Measurements on WSe2 (P63/mmc) at ambient pressure find a volume of 20.15 Å³/atom (diffraction). Calculations on 2H-WSe$_{2}$ (P6$_{3}$/mmc) (pressure: 0.5 GPa) with r2SCAN+D3(BJ) yield an average volume per atom of 20.3 Å³ per atom.
With hybrid DFT (HSE06), we obtain for cubic MgTiPtCu (F-43m) (at the lattice parameters of MgTiPtPd) an average DOS within approximately ±0.2 eV of the Fermi level of 0.623 states/eV per atom and a mean Fermi speed of 4.089 10⁵ m/s.
With hybrid DFT (HSE06), we obtain for tetragonal In$_{3}$AuSb$_{4}$ (I-42m) a ΔH$_{f}$ of -0.05 eV/atom.
With optB88-vdW, we obtain for tetragonal Ta$_{2}$Rh$_{2}$In (I4/mmm) an average DOS within approximately ±0.2 eV of the Fermi level of 0.713 states/eV per atom.
With MACE-MPA-0 (machine-learned potential), we obtain for tetragonal TiW$_{4}$ (I4/m) an average volume per atom of 16.1 Å³ per atom.
Calculations on tetragonal MgLaGa$_{2}$ (P4/mmm) with hybrid DFT (HSE06) yield a bulk modulus K of 55 GPa.
Calculations on ZnAl2Te4 (I-4) with hybrid DFT (HSE06) (remark: doubtful: it includes the strain energy of another functional's geometry) yield a ΔH$_{f}$ of -0.60 eV/atom.
Measurements on unstrained Mg3N2 (Ia-3) find a band gap of 2.8 eV. With revPBE0, we obtain for hexagonal Mg$_{3}$N$_{2}$ (P6$_{3}$/mmc) (+3% biaxial strain parallel to (0001), zero out-of-plane strain) a theoretical lowest direct band-gap energy E$_{dir}$ of 2.936 eV.